Calculated properties

NbTi2Zn (F-43m) / r²SCAN (remark: the magnetic order is undecided) / maximum local moment m_max 1.26 Bohr magnetons / μ_0M 0.43 T / magnitude of the spin polarization at the Fermi level 9 % / min(E_non-FM) − E_FM 2 meV per magnetic atom
Ba2NdO6Ru (C2/m) / r²SCAN / average volume per atom 15 A^3/atom
Mn6Ni16P7(1 0 0) surface (Fm-3m) / r²SCAN / surface energy σ 2.0 J m-2
ZrOS (P213) / r²SCAN / bulk modulus B_0 143 GPa
Ru5Si4Zn (P4/mmm) / r²SCAN / magnetic moment per atom 0.0 μB per atom
HgO6Pt3 (Cmmm) / r²SCAN, at 300 K with vibrations / mean atomic volume at T = 300 K (r²SCAN, lattice vibrations included) 12.04 A^3/atom
Nb5Pd4As4 (I4/m) / GGA-PBEsol / bulk modulus B_0 194 GPa
Ba2BrP (R-3m) / r²SCAN+rVV10 / average volume per atom 37 A^3/atom
hexagonal GaMnNi (P63/mmc) / r²SCAN / formation enthalpy -0.4 eV atom⁻¹
Ga3MgSc4 (R-3m) / r²SCAN / magnetic moment per atom 0.0 μB per atom
Ca2Ni6P5 (I4/mmm) / r²SCAN / bulk modulus B_0 139 GPa
GeScTe4(0 1 0) surface (Cmc21) / r²SCAN / surface energy σ 0.1 J m-2
erbium manganite(1 0 0) surface (Pnma) / r²SCAN (remark: 4f levels left out) / ionisation energy 4.7 eV
C40 VSi2 (P6422) / r²SCAN (remark: the magnetic order is undecided) / maximum local moment m_max 0.18 Bohr magnetons / μ_0M 0.06 T / magnitude of the spin polarization at the Fermi level 16 % / min(E_non-FM) − E_FM 1 meV per magnetic atom
Al2Cu2SSe3 (C2) / r²SCAN / mass of selenium liberated in step 1 relative to initial sample mass 13.2 %
Sc2(SeO3)3 (P63/m) / diffusion Monte Carlo on cohesion (with LDA's fixed nodes, against r²SCAN) / DMC correction to E_coh -0.06 eV atom⁻¹
Zn2Sn2SbP3 (C2) / HSE / formation enthalpy -0.2 eV atom⁻¹
Bi3SbS6 (P21/m) / HSE / calculated smallest direct gap 2.12 eV / density ρ 6.01 g/cm^3 / energy above the convex hull of competing phases 3 meV per atom
double perovskite Ba2NbO6Sc / r²SCAN / formation enthalpy -3.4 eV atom⁻¹
KN2P (I-42d) / r²SCAN / calculated band-gap energy 4.4 eV
Fe6Ga (C2/m) / r²SCAN / magnetic moment per atom 2.2 μB per atom
Cd2Zn (Fm-3m) / r²SCAN / density ρ 7.50 g/cm^3 / energy above the convex hull of competing phases 64 meV per atom / energy of cohesion 1.14 eV atom⁻¹ / D(E_F) 0.34 per eV per atom
CrOs3 (P63/mmc) / r²SCAN / bulk modulus B_0 338 GPa
CeFe2H6 (Cmmm) / r²SCAN / average volume per atom 8 A^3/atom
BaNi2Zn9(2 1 0) surface (I41/amd), non-spin-polarized / r²SCAN / workfunction 3.5 eV
BaClO2Sb (Cmcm) / r²SCAN / magnetic moment per atom 0.0 μB per atom
HfCoGa5 (P4/mmm) / PBEsol+DMFT at 600 K with a fixed double counting, paramagnetic / band gap of the paramagnetic state from DMFT 0.0 eV / DMFT quasiparticle mass enhancement m*/m_b 1.10 / DMFT Sommerfeld coefficient C_el/T per formula unit 6.1 mJ/(mol K²) / maximum DMFT instantaneous local moment √⟨m_z²⟩ 1.34 Bohr magnetons / largest long-lived local moment along one axis in paramagnetic DMFT 0.06 Bohr magnetons
Fe14GaGe (Cmmm) / r²SCAN / maximum local moment m_max 2.85 Bohr magnetons / μ_0M 2.21 T / magnitude of the spin polarization at the Fermi level 32 % / min(E_non-FM) − E_FM 49 meV per magnetic atom
MgRhSb (F-43m) / r²SCAN / average volume per atom 20 A^3/atom
Ni7(TeO3)6Cl2 (R-3) / r²SCAN+U / average volume per atom 15 A^3/atom; vs measured: volume = 14.63 Å³/atom (293 K, diffraction)
Ba3In2O6 (I4/mmm) / r²SCAN / density ρ 6.41 g/cm^3 / energy above the convex hull of competing phases -16 meV per atom / energy of cohesion 4.95 eV atom⁻¹
Ge5La8Te(1 2 3) surface (I-4) / r²SCAN / surface energy σ 0.9 J m-2